Simulation summary

MoRuN2 (P63/mmc, No. 194) by MACE-MPA-0 (machine-learned potential) -> E_f 0.1 eV per atom
antiperovskite Ca3PbO by r2SCAN -> volume per atom 23 A^3/atom [measured: volume 22.77 Å³/atom (diffraction)]
TiSiO4 (F-43m) by LDA -> E_f -3.2 eV per atom
PbCuO2 (P4/nmm, No. 129) by rev-vdW-DF2 -> D_calc 7.896 g/cm^3, average nearest-neighbor distance ⟨dNN⟩ 2.055 Å, lattice constant a 3.862 Å, c-axis length 8.537 Å, avg. NN distance at the Cu site (4 neighbors) 1.966 Å
WMoS2Se2 (P3m1, No. 156) by PBE -> direction-averaged hole mass mh (harmonic mean) 0.806 m_0
MnFePt2 (Pmmm, No. 47) by PBE (remark: not the ground state) -> net magnetization 1.9 μB per atom
Al2CoCu (P4/mmm, No. 123) by r2SCAN -> lowest zone-center optical phonon frequency (negative if imaginary) 157.4 cm^-1
CrTiNbN3 (P3m1, No. 156) by PET-OMat-S (machine-learned potential) (remark: without LO-TO splitting) -> maximum zone-center phonon frequency (no LO-TO splitting) 567 cm^-1
MnTaNbO6 (P42nm, No. 102), on the lattice of MgTaNbO6 by SCAN -> maximum site-projected spin moment 4.392 μB
TaTi3Si3Ge (Pm, No. 6) by optB86b-vdW -> DOS near EF (about ±0.2 eV) 0.472 states/eV per atom
rutile SnO2 (P42/mnm), -2.4% biaxial strain in the (110) plane by PBE -> lattice constant a 4.796 Å, c-axis length 3.165 Å, D_calc 6.880 g/cm^3, average nearest-neighbor distance ⟨dNN⟩ 2.053 Å, d_min(O–first shell) 2.039 Å, maximum first-shell O–neighbour separation r_max 2.102 Å [measured: unstrained SnO2 (cassiterite, P42/mnm): density 6.99 g/cm³ (gem-quality mineral); unstrained SnO2 (tetragonal, P42/mnm): a = 4.761, c = 3.201 Å (polycrystal, minority phase in sintered SnTe pellet, powder XRD Rietveld)]
Al3PN2 (Cmc21, No. 36), -1.5% uniaxial strain along [001] by PBE -> volume per atom 13 A^3/atom
BaSeO3 (P21/m), on the lattice of SrSeO3 by PBEsol -> calculated energy gap 3.5 eV
ZnHgSeTe (Pmm2) by Stillinger-Weber (force field) -> Voigt–Reuss–Hill shear modulus 20.52 GPa, Young's modulus E in the Hill approximation 54.87 GPa, VRH Poisson's ratio 0.337, polycrystalline P-wave velocity 3.451 km/s, transverse elastic wave velocity in the polycrystal 1.712 km/s, Debye temperature derived from elastic moduli 188.3 K
cubic RbPbI3 (Pm-3m, No. 221) by PBEsol -> electron effective mass m* 0.15 m_0
In3Al2As5 (Cm, No. 8), -1.5% biaxial strain in the (001) plane by r2SCAN -> volume per atom 26 A^3/atom